AgAlTe2 [I-42d], +1.5% biaxial strain in the (100) plane by r2SCAN-L -> m$_e$* 0.14 m_e
BaPtGe$_2$ [No. 166] by DFT-HSE06 (remark: doubtful: it includes the strain energy of another functional's geometry) -> formation energy -0.78 eV atom⁻¹
Zr$_3$VC$_3$N [No. 160] by DFT-r2SCAN -> atomic volume 11.8 Å^3/atom
TiCo$_3$ [No. 139] by r2SCAN+SOC (remark: doubtful) -> computed energy band gap 0.00 eV
Sc$_4$IrAg$_2$Zn [No. 166], under an applied pressure of 4 GPa by DFT-r2SCAN -> electronic density of states near the Fermi level (within about 0.2 eV) 0.623 states/eV per atom
N [No. 15] by HSE06+D3 (remark: doubtful) -> hole effective mass (harmonic mean over directions) 5.047 m_e
Mn$_2$In$_3$ [No. 83], keeping the Ti$_2$In$_3$ lattice by HISS -> computed energy band gap 0.00 eV
GeSiC [No. 109] by DFT-HSE06 -> electronic density of states near the Fermi level (within about 0.2 eV) 0.058 states/eV per atom
21R-SiC, under uniaxial strain of -2% in the [1-100] direction by DFT-PBEsol -> mean transverse strain ε$_{trans}$ 0.321 %
Hf$_5$CrN$_6$ [No. 12] by DFT (LDA) (remark: not the ground state) -> electronic density of states near the Fermi level (within about 0.4 eV) 0.427 states/eV per atom, spin polarization ratio near the Fermi energy 18.06 %, largest local spin magnetic moment μ$_{spin}$ 2.119 Bohr magnetons
CdZn$_3$S$_2$Se$_2$ [No. 35] by DFT-r2SCAN -> hole effective mass (harmonic mean over directions) 0.361 m_e
Zr$_2$OF$_5$ [No. 139] by DFT-r2SCAN -> atomic volume 18.0 Å^3/atom
LaF2I [R-3m] by r2SCAN+D3(BJ) (remark: doubtful: two programs disagree under rev-vdW-DF2) -> computed minimum direct band gap 3.519 eV
SnAu [No. 221] by DFT-PBEsol -> mass density 12.41 g cm⁻³, mean distance to the closest neighbouring atom 3.016 Å, lattice constant a 3.483 Å, smallest separation between any gold atom and another atom 3.016 Å [lab value: SnAu (NiAs type, P63/mmc): density 11.6 g/cm³]
gupeiite (Fe$_3$Si) by r2SCAN+SOC -> electronic density of states near the Fermi level (within about 0.2 eV) 0.738 states/eV per atom, largest local spin magnetic moment μ$_{spin}$ 2.618 Bohr magnetons, largest single-atom μ$_{orb}$ (magnitude) 0.053 Bohr magnetons [lab value: ordered moment 2.3 μB (D03, for Fe, B site, approximate, neutron diffraction)]
LaPdIn$_2$Si [No. 107] by DFT-PBEsol -> formation energy -0.66 eV atom⁻¹
AgZnGaS$_3$ [No. 8], +1% (001) biaxial strain by PET-OMAD-S (machine-learned potential) -> atomic volume 20.6 Å^3/atom
BaFe2Ga5 [Immm] by DFT-r2SCAN -> electronic density of states near the Fermi level (within about 0.2 eV) 0.504 states/eV per atom, spin polarization ratio near the Fermi energy -41.81 %, G$_H$ 34.12 GPa, E$_{Hill}$ 85.69 GPa, largest local spin magnetic moment μ$_{spin}$ 2.391 Bohr magnetons, Hill-averaged Poisson ratio 0.256
TiSn$_3$S$_7$Se [No. 160], under uniaxial strain of -2% in the [0001] direction by GW (G0W0 from HSE06) -> computed minimum direct band gap 1.552 eV
Ba$_2$Pd$_3$O$_5$ [No. 65], under an applied pressure of 15 GPa by DFT-r2SCAN -> atomic volume 14.0 Å^3/atom
Au$_3$Ag$_4$In$_2$ [No. 12] by DFT-r2SCAN -> atomic volume 18.3 Å^3/atom
NaH$_2$I [No. 11] by PET-MAD-S 1.6+D3(BJ) (machine-learned potential) (remark: doubtful) -> formation energy -0.79 eV atom⁻¹
K$_6$AsBi [No. 187], -0.5% (10-10) biaxial strain by DFT-r2SCAN -> strain energy E$_s$ 0.199 meV atom⁻¹, average in-plane stress (tensile positive) -0.132 GPa
C15 PuNi2 [Fd-3m] by DFT-HSE06 (remark: doubtful) -> net spin moment 1.67 μB per atom
CoCu$_6$Al$_7$ [No. 10], +1.5% (001) biaxial strain by DFT-HSE06 -> computed energy band gap 0.00 eV
Ce$_2$Pt$_4$ZnSn$_3$ [No. 115], -0.75% (110) biaxial strain by DFT-PBEsol -> largest local spin magnetic moment μ$_{spin}$ 0.688 Bohr magnetons, strain energy E$_s$ 0.351 meV atom⁻¹, average in-plane stress (tensile positive) -0.318 GPa, electronic density of states near the Fermi level (within about 0.2 eV) 2.211 states/eV per atom, spin polarization ratio near the Fermi energy 68.21 %
AsS [C2/c], at 3 GPa by M11 (remark: doubtful: differences from other cells or methods may come from unequal k-meshes, smearings or other settings) -> computed minimum direct band gap 6.544 eV
Cr3Si-type V$_3$Pt, +1% (001) biaxial strain by MEAM (force field) -> strain energy E$_s$ 2.667 meV atom⁻¹, average in-plane stress (tensile positive) 3.004 GPa
Pb$_2$ZrTiO$_6$ [No. 225] by DFT-PBEsol (remark: doubtful) -> m$_e$* 0.71 m_e
MoNi$_7$ [No. 187], +1% biaxial (0001) strain at constant perpendicular cell length by DFT (LDA) -> electronic density of states near the Fermi level (within about 0.2 eV) 1.127 states/eV per atom, strain energy E$_s$ 4.028 meV atom⁻¹, average in-plane stress (tensile positive) 5.840 GPa
KSmSe$_2$ [No. 166], under uniaxial strain of -2% in the [11-20] direction by DFT-PBEsol -> atomic volume 29.4 Å^3/atom
La$_3$Te$_4$ [No. 166] by r2SCAN+rVV10 -> bulk modulus B 28 GPa [lab value: La3Te4 (I-43d): bulk modulus 50 GPa (experimental value quoted in Table 1)]